Calculated properties

According to SevenNet-l3i5 (machine-learned potential), YScGaN3 (P3m1) has a lowest optical phonon at the zone centre (negative if imaginary) of 92.27 cm⁻¹.
At the PBE level, ordered Ga0.5Al0.5N (P3m1) ((11-20) in-plane biaxial strain of +0.75%) shows a lowest optical phonon at the zone centre (negative if imaginary) of 181.5 cm⁻¹, a mean electronic relative permittivity of 5.202 and a long-wavelength refractive index (mean over directions) of 2.281. Measurements on Ga0.5Al0.5N (alloy, P63mc) find an electronic permittivity of 4.4 (film, in the basal plane, infrared ellipsometry).
According to PET-MAD-S 1.6 (machine-learned potential), ordered Si0.5Ge0.5 (Pmma) has a lowest optical phonon at the zone centre (negative if imaginary) of 111.0 cm⁻¹.
According to rigid-ion Morse (force field), cubic strontium titanate ((110) in-plane biaxial strain of +2.4%) has a lowest optical phonon at the zone centre (negative if imaginary) of 142.7 cm⁻¹.
According to MACE-MPA-0 (machine-learned potential), TaSbO (P21/c) has a lowest optical phonon at the zone centre (negative if imaginary) of -45.25 cm⁻¹.
At the SevenNet-l3i5 (machine-learned potential) level, lithium bismuthate (R-3) shows a lowest optical phonon at the zone centre (negative if imaginary) of 81.64 cm⁻¹.
At the PET-MAD-S 1.6 (machine-learned potential) level, rhombohedral Sb (R-3m) (+0.5% uniaxial strain along [11-20]) shows a lowest optical phonon at the zone centre (negative if imaginary) of 118.8 cm⁻¹.
At the PET-OMat-S (machine-learned potential) level, InGaNAs (R3m) shows a lowest optical phonon at the zone centre (negative if imaginary) of 54.61 cm⁻¹.